V5Si (Cmmm), at 4.5 GPa
functional: optB86b-vdW
calculated E_g: 0.00 eV

Sr3Ti2SnO9 (No. 164)
functional: rigid-ion Morse (force field)
V/N: 12.5 A^3/atom

AlInNb2O8 (No. 8)
functional: DFT (LDA)
remark: doubtful
electron effective mass m*: 2.12 m0

MgZrRuCu (No. 99)
functional: DFT-PBEsol
lowest optical-branch frequency at the BZ center (negative for an imaginary mode): 129.0 1/cm
phonon contribution to the basal-plane electrical resistivity at room temperature: 28.50 micro-ohm cm
c-axis resistivity due to electron-phonon scattering at room temperature: 23.32 micro-ohm cm
λ: 0.432
mean free path l_e of conduction electrons at room temperature: 5.003 nm

ordered Cd0.25Zn0.75Se (No. 115), -1.5% (110) biaxial strain
functional: hybrid DFT (HSE06)
calculated E_g: 2.01 eV
measured: Cd0.25Zn0.75Se (alloy, F-43m): band gap 2.46 eV (film, 15 K, photoluminescence)

YAu2Ga2 (No. 139)
functional: MS-B86bl
calculated E_g: 0.00 eV

GaAlNAs (R3m)
functional: DFT (r2SCAN)
V/N: 16.3 A^3/atom

GaAlP2 (R3m)
functional: rSCAN
V/N: 20.5 A^3/atom